Calculated properties

Compound & Symmetry & System & Method & Remark & Result & lab value \\
\hline
CuAl2-type chromium diantimonide & - & spins alternating (001) planes & MS2 & - & D(E) averaged from about 0.4 eV below to about 0.4 eV above E_F 0.734 states/eV per atom; highest spin magnetic moment among all atomic sites 3.387 μB & CrSb2 (Pnnm): ordered moment = 1.94 μB (for Cr, by neutron diffraction) \\
SnGeSb4Te8 & C2/m & -1.6% biaxial strain in the (100) plane & LDA & - & D(E) averaged from about 0.4 eV below to about 0.4 eV above E_F 0.431 states/eV per atom & - \\
GeCo & Pm-3m & no spin & LDA & doubtful & D(E) averaged from about 0.4 eV below to about 0.4 eV above E_F 1.054 states/eV per atom & - \\
CuRh2Se4 & Fd-3m & - & r²SCAN & - & D(E) averaged from about 0.4 eV below to about 0.4 eV above E_F 0.448 states/eV per atom & - \\
MoWN2 & P3m1 & - & r²SCAN & - & D(E) averaged from about 0.4 eV below to about 0.4 eV above E_F 0.542 states/eV per atom; energy measured from that of the P-6m2 ordering with an unlike-pair fraction of 8% -9.308 meV atom⁻¹ & - \\
NbO6Sc2Sr & Pmc21 & - & r²SCAN & - & D(E) averaged from about 0.4 eV below to about 0.4 eV above E_F 0.165 states/eV per atom & - \\
Co3NiSi8 & Pmmm & - & r²SCAN & - & D(E) averaged from about 0.4 eV below to about 0.4 eV above E_F 0.245 states/eV per atom & - \\
Pt2RuSi8Ti & P2/m & at 4 GPa & PBEsol & - & D(E) averaged from about 0.4 eV below to about 0.4 eV above E_F 0.375 states/eV per atom & - \\